DFT results

## AuIn (Fm-3m)
DFT (r2SCAN) results
ΔHf: -0.22 eV per atom
experiment: AuIn (phase not stated): formation enthalpy = -10.8 kcal/mol (298.15 K)

## NiPdP4 (nickel palladium phosphide) (#13)
hybrid DFT (HSE06) results
computed min. direct gap: 0.87 eV
computed Eg (with SOC): 0.56 eV

## reidite (ZrSiO4) (I41/a)
HSEsol results
volume: 9.6 Å3/atom
experiment: volume = 9.81 Å³/atom (diffraction)

## cubic double perovskite TaAlSr2O6
hybrid DFT (HSE06) results
computed min. direct gap: 5.22 eV
computed Eg (with SOC): 5.12 eV

## MgCd3Te4 (magnesium cadmium telluride) (#38)
r2SCAN+rVV10 results
ΔHf: -0.64 eV per atom

## La2BiO2 (lanthanum bismuth oxide) (#64), elements: metals
DFT (r2SCAN) results
lowest antisite pair formation energy: 7.67 eV

## LiZn5V5O21S (#1)
r2SCANh results
computed min. direct gap: 3.75 eV
energy relative to competing phases: 26 meV atom⁻¹

## CsV6Sb6 (cesium vanadium antimonide) (#12)
r2SCAN+rVV10 results
mass per unit volume: 6.41 g/cm^3
cohesive energy (E_coh): 3.96 eV per atom
total density of states (TDOS) at EF: 0.348 per eV per atom

## SrCaS2 (strontium calcium sulfide) (#123)
r2SCAN+rVV10 results
magnetic moment per atom: 0.00 μB per atom

## intermetallic NiRhBi4 (#10), (100) facet, spin-paired calculation
r2SCAN+rVV10 results
WF: 4.23 eV

## CoRuP2 (cobalt ruthenium phosphide) (#26)
DFT (r2SCAN) results
G-modulus: 112 GPa
Young's modulus: 286 GPa

## Sc5Se5S3 (#4), (100) facet
r2SCAN+rVV10 results
WF: 5.76 eV